## ZnSiN2 (P3m1), +1% biaxial strain parallel to (0001)
PBEsol results
out-of-plane strain normal to (0001): -0.457 %

## BN (Fmm2)
r2SCAN results
average electron effective mass: 0.47 m_e

## Mg2SeS (P4/mmm)
PBEsol results
transverse elastic wave velocity in the polycrystal: 3.733 km/s
θD from elastic constants: 462.4 K

## YB6 (Pm-3m)
PET-OMAD-S (machine-learned potential) results
mean atomic volume: 9.7 Å^3/atom

## rhombohedral Al4C3, -2.4% biaxial strain parallel to (0001)
PET-OMat-S (machine-learned potential) results
remark: without LO-TO splitting
ω_max(Γ): 820 cm-1
experimental value: Al4C3 (R-3m): highest zone-centre phonon = 864 cm⁻¹ (the highest of six Raman-active modes, at room temperature, by Raman spectroscopy, on a powder)

## ScGaN2 (R-3m), at 4 GPa
LDA results
theoretical smallest valence-to-conduction band gap at the same k-point: 2.799 eV

## WMo2 (I4/mmm)
PBE results
DOS within ~0.2 eV of EF: 0.572 states/eV per atom
mean Fermi velocity ⟨vF⟩: 6.985 10⁵ m/s
Voigt–Reuss–Hill shear modulus: 129.3 GPa
Young's modulus E in the Hill approximation: 335.2 GPa
C11: 477.2 GPa
C12: 173.0 GPa

## bcc Ta, +3% biaxial strain parallel to (001)
PBEsol results
ρλ perpendicular to the c-axis: 4.540 10⁻¹⁶ Ω m²
(ρλ)_c: 3.810 10⁻¹⁶ Ω m²
mean in-plane normal stress in the tension-positive convention: 5.944 GPa